First-principles data

formula	symmetry	case	method	average volume per atom [Å³ per atom]	measured
δ-TaNi3	-	+1% uniaxial strain along [100]	DFT-r2SCAN	12	unstrained TaNi3 (Pmmn): volume 12.34 Å³/atom (diffraction)
tetragonal TaPd5Zn4	P4/mmm	-	DFT-r2SCAN	14	-